{"formula": "In2RbCsBrCl5", "sg": "No. 44", "xc": "HSE06@PBE", "calculated VBM–CBM gap [eV]": 1.7}
{"formula": "AlB3N4", "sg": "No. 44", "case": "at 4.5 GPa", "xc": "HSE03", "calculated VBM–CBM gap [eV]": 3.3}
{"formula": "AlB2-type CaGa2", "sg": "P6/mmm", "xc": "AM05", "calculated VBM–CBM gap [eV]": 0.0}
{"formula": "LaB2O4Cl", "sg": "No. 2", "xc": "HSE06@PBE", "calculated VBM–CBM gap [eV]": 7.4}
{"formula": "2H-AlCuO2", "sg": "No. 194", "case": "-1.2% biaxial strain in the (0001) plane", "xc": "PBE0", "calculated VBM–CBM gap [eV]": 4.3}
{"formula": "BaAg2ZrTe4 (barium silver zirconium telluride)", "sg": "No. 35", "case": "-0.5% uniaxial strain along [010]", "xc": "B3LYP", "calculated VBM–CBM gap [eV]": 2.4}
{"formula": "SrTi2SnO6 (strontium titanium tin oxide)", "sg": "No. 123", "xc": "mBJ", "calculated VBM–CBM gap [eV]": 1.9}
{"formula": "SnSiGeO6", "sg": "No. 3", "xc": "LDA", "calculated VBM–CBM gap [eV]": 2.9}
{"formula": "In3AlP4 (indium aluminum phosphide)", "sg": "No. 115", "case": "on the lattice of Ga3AlP4", "xc": "HSE06@PBE", "calculated VBM–CBM gap [eV]": 2.0, "observed": "In3AlP4 (alloy, P63mc): band gap = 2.05 eV (nanostructure, 300 K, cathodoluminescence)"}
{"formula": "Sc2RuBiO6 (scandium ruthenium bismuth oxide)", "sg": "No. 146", "case": "+1.5% biaxial strain in the (0001) plane", "xc": "PBE", "calculated VBM–CBM gap [eV]": 0.0}
{"formula": "Ge4N4OS", "sg": "No. 8", "case": "-1% biaxial strain in the (001) plane", "xc": "HSE06@PBE", "calculated VBM–CBM gap [eV]": 4.2}
{"formula": "SnZnO2 (tin zinc oxide)", "sg": "No. 156", "xc": "PBEsol", "remark": "doubtful: the gap is so narrow that the bands may be crossed or inverted", "calculated VBM–CBM gap [eV]": 0.1}